First-principles data

According to SCAN, SnHfZn4O8 [No. 10] (lattice fixed to that of Cd4HfSnO8) (remark: doubtful) has a reciprocal of the direction-averaged inverse hole effective mass of 1.191 mₑ.
At the DFT (r2SCAN) level, GaAlIn6Te8 [No. 38] shows a calculated bandgap energy of 0.42 eV.
According to MACE-MPA-0+D3(BJ) (machine-learned potential), LiCaHSiO4 [P21] has an enthalpy of formation of -2.70 eV per atom.
According to MACE-MPA-0 (machine-learned potential), hexagonal AlNbHfC [P$\bar{6}$m2, #187] (P$\bar{6}$m2 ordering, 33% unlike pairs) has a K$_{0}$ of 150 GPa.
According to DFT (PBE), a 2D sheet of Mo$_{2}$SSe$_{3}$ (biaxial in-plane strain ε = +1.5%) (remark: doubtful) has a VBM depth below vacuum of 5.63 eV.
According to DFT (r2SCAN), cubic LaAgKCsCl$_{6}$ [F$\bar{4}$3m, #216] has a density ρ of 3.223 g/cm3, a mean nearest-neighbour distance of 2.939 angstrom, a lattice parameter along the a axis of 10.92 angstrom and a mean La-site bond distance (CN = 6) of 2.757 angstrom.
At the revPBE+D3(BJ) level, orthorhombic PbCaO$_{2}$ [Pmma, #51] shows a mean atomic volume of 16.1 Å^3/atom.
At the DFT (PBEsol) level, CuPt-ordered GaAlAs2 [R3m] shows a conduction-band effective mass of 0.06 mₑ.
According to DFT (PBE), a 2D sheet of SnZrS$_{4}$ has an electron affinity (EA) of 6.28 eV.
At the DFT (r2SCAN) level, rhombohedral Al$_{2}$AsSb [R3m, #160] (uniaxial strain ε = -1% along [11$\bar{2}$0]) shows a mean atomic volume of 26.0 Å^3/atom.
According to PBE+D3, cubic cesium hexafluorogermanate [Fm$\bar{3}$m, #225] has an enthalpy of formation of -2.93 eV per atom.
At the GFN1-xTB (tight binding) level, trigonal ReMo$_{3}$S$_{6}$Se$_{2}$ [P3m1, #156] (biaxially strained by +4.5% in the (0001) plane) (remark: doubtful: it relaxed to a cell whose proportions differ from the given one's by over 8%) shows a N(E) within ~0.4 eV of E$_{F}$ of 0.255 states/eV per atom, an energy difference ΔE with respect to the unstrained lattice of 38.35 meV atom⁻¹ and a mean in-plane stress (negative in compression) of 7.054 GPa.
According to SevenNet-0 (machine-learned potential), orthorhombic SnZnLu [Ima2, #46] (remark: doubtful: it relaxed to a cell whose proportions differ from the given one's by over 8%; without LO-TO splitting) has a highest-frequency Γ mode without LO–TO splitting of 198 cm^-1.
At the SevenNet-l3i5 (machine-learned potential) level, orthorhombic NbTaV$_{4}$Ti$_{2}$Si$_{8}$ [Amm2, #38] (uniaxial strain ε = -1.6% along [100]) (remark: doubtful: it relaxed to a cell whose proportions differ from the given one's by over 8%) shows an energy difference ΔE with respect to the unstrained lattice of 2.770 meV atom⁻¹ and a uniaxial stress (tension positive) of -3.843 GPa.
According to RPBE, wurtzite indium(III) antimonide (sheared by +2.25% between the [0001] and [11$\bar{2}$0] axes) (remark: doubtful: so small a gap may close between the k-points) has a calculated bandgap energy of 0.02 eV. Measurements on unstrained InSb (zincblende, F-43m) find a band gap of 0.18 eV (298 K).
According to PET-OMat-S+D3(BJ) (machine-learned potential), monoclinic vanadium(V) oxyfluoride [P2$_{1}$/c, #14] has a mean atomic volume of 13.8 Å^3/atom. As measured, it has a volume of 13.02 Å³/atom (183 K, diffraction).
At the DFT (PBEsol) level, orthorhombic titanium orthosilicate [Cmmm, #65] (uniaxial strain ε = -0.75% along [100]) shows a calculated bandgap energy of 0.89 eV.
At the DFT (r2SCAN) level, Ba3Os2MnO9 [P3m1] shows a total magnetic moment per atom of 0.35 μB per atom.
According to DFT (PBE), monoclinic GaIn$_{2}$P$_{3}$ [Cc, #9] has a reciprocal of the direction-averaged inverse hole effective mass of 0.171 mₑ, a VRH shear modulus G of 34.93 GPa, an E$_{VRH}$ of 88.31 GPa, a ν (Hill average) of 0.264 and a H$_{V}$ (empirical estimate) of 5.275 GPa.
At the DFT (PBE) level, monoclinic AlGa$_{2}$PAs$_{2}$ [Pm, #6] shows a calculated bandgap energy of 1.17 eV.
According to DFT (PBE), Ga5AlPAs5 [P3m1] (+1% uniaxial strain along [1-100]) has a lattice parameter along the a axis of 4.048 angstrom, a unit-cell edge length c of 19.86 angstrom, a density ρ of 4.633 g/cm3, a mean nearest-neighbour distance of 2.461 angstrom, a minimum first-shell coordination distance d$_{min}$ of As of 2.471 angstrom and a longest As bond length in the first coordination shell of 2.500 angstrom.
According to MACE-MPA-0 (machine-learned potential), hexagonal WHfN$_{2}$ [P$\bar{6}$m2, #187] has an enthalpy of formation of -0.85 eV per atom.
According to DFT (PBE), orthorhombic TiHfGe$_{2}$ [Pmma, #51] (-3.6% uniaxial deformation along [001], cell otherwise fixed) (remark: doubtful) has an energy difference ΔE with respect to the unstrained lattice of 9.501 meV atom⁻¹ and a uniaxial stress (tension positive) of -4.847 GPa.
At the GW (G₀W₀@PBEsol) level, trigonal Cd$_{3}$S$_{2}$Se [P3m1, #156] (at 3 gigapascals) shows a calculated bandgap energy of 1.42 eV.